Within GGA-PBE, Pt-site In in a sheet of PtTe₂ (doped with 8.33% indium) is found to have a theoretical largest spacing between adjacent energy levels near the Fermi level of 0.653 eV and a theoretical highest occupied to lowest unoccupied eigenvalue gap of 0.000 eV.
Within GGA-PBE, In-site Cd in tetragonal ScIn₂AlN₄ (No. 111) (doped with 12.5% cadmium) is found to have a theoretical largest spacing between adjacent energy levels near the Fermi level of 1.057 eV and a theoretical highest occupied to lowest unoccupied eigenvalue gap of 0.044 eV.
A neutral H interstitial in stishovite (SiO2) (P42/mnm) (24-atom cell) was studied in r²SCAN+rVV10, where its theoretical largest spacing between adjacent energy levels near the Fermi level equals 6.481 eV and its theoretical highest occupied to lowest unoccupied eigenvalue gap equals 0.000 eV. As measured, undoped SiO2 (P42/mnm) has an optical gap of 8.75 eV (single crystal, 290 K, optical absorption threshold).
Within HSE06@PBE, rhombohedral Li₂ZrWO₆ (No. 146) is found to have a theoretical largest spacing between adjacent energy levels near the Fermi level of 4.966 eV and a theoretical highest occupied to lowest unoccupied eigenvalue gap of 4.966 eV.